Simulation summary

We ran r2SCAN on the Ta2VO6 (010) surface [C2/m] (film 3.7 angstroms in thickness) and found that its net magnetic moment μ is 0.33 μ_B/atom.

We ran rMS-RPBEl on VMo2 [P2_1/m] (remark: doubtful: it includes the strain energy of another functional's geometry) and found that its enthalpy of formation is -0.10 eV per atom.

We ran TASK on Au2FeCoF12 [P-1] and found that its net magnetic moment μ is 0.56 μ_B/atom.

When Sr3CaZn2 [P4/mmm] is calculated with r2SCAN, the volume per atom is 35.7 Å³ per atom.

We ran r2SCAN on In incorporated on the Au sublattice (site 2 of 3) in BaAu12 [C2/m] (1 of 24 replaced) and found that its a is 11.17 Å, its length of lattice vector b is 9.556 Å, its lattice parameter c is 5.688 Å, its avg. dopant–NN distance (14 neighbors) is 3.178 Å and its volumetric strain based on volume per atom is 0.943 %.

When the V5Pt4Ni (101) surface [P4/mmm] (film 7.9 angstroms in thickness) is calculated with r2SCAN, the density of states within about 0.2 eV of the Fermi energy is 1.064 states/eV per atom.

When Lu incorporated on the Y sublattice in Y2CrAgC [P4/mmm] (1 of 12 replaced) is calculated with MS1 (remark: doubtful: it includes the strain energy of another functional's geometry), the substitutional energy is 0.10 eV.

We ran LDA on the (110) surface of wolframite-type ScTaO4 [P2/c] (7.3 Å film) and found that its electron affinity χ is 3.45 eV.

Experiment gives undoped Ba5Ta4O15 (P-3m1) a band gap of 3.98 eV (powder, UV-vis diffuse reflectance). When Nb incorporated on the Ba sublattice (site 1 of 3) in Ba5Ta4O15 [P-3m1] (1 of 5 replaced) is calculated with PBEsol, the calculated maximum gap around the Fermi energy is 1.809 eV and the calculated energy separation between the highest filled and lowest empty states is 0.630 eV.

We ran HSE06 on HfZrAg [P4/nmm] and found that its density of states within about 0.4 eV of the Fermi energy is 0.746 states/eV per atom.

When a neutral Ru monovacancy in ordered RuGe0.5Sn0.5 [P4/mmm] (relative to the pure elements, supercell of 32 atoms) is calculated with HSE06 (remark: doubtful: it includes the strain energy of another functional's geometry), the ΔE_f is 1.40 eV.

When a 2D sheet of Sb2CrS6 [C2/m] (N = 2 layers) is calculated with r2SCAN, the calculated band gap is 0.00 eV.

We ran r²SCAN+rVV10 on a neutral N monovacancy (next to 2 Hf and 4 Zr) in HfZrCN [P4mm] (calculated in a cell of 48 atoms) and found that its density of states within about 0.4 eV of the Fermi energy is 0.215 states/eV per atom.

When a film, in (11-20) orientation, of MgTi3O6 (about 8 Å thick, orientation given in the ordered crystal's axes, with nitrogen in place of the outermost oxygen) is calculated with HSE06, the calculated minimum direct band gap is 2.285 eV.

We ran optB88-vdW on a film, in (001) orientation, of ScZrBi (about 8 Å thick, orientation given in the ordered crystal's axes, with hafnium in place of the outermost scandium) and found that its electron work function is 3.88 eV.

We ran r2SCAN on the (001) surface of Sc3AlN4 [Pmmn] (12.3 Å film) and found that its IP is 3.32 eV.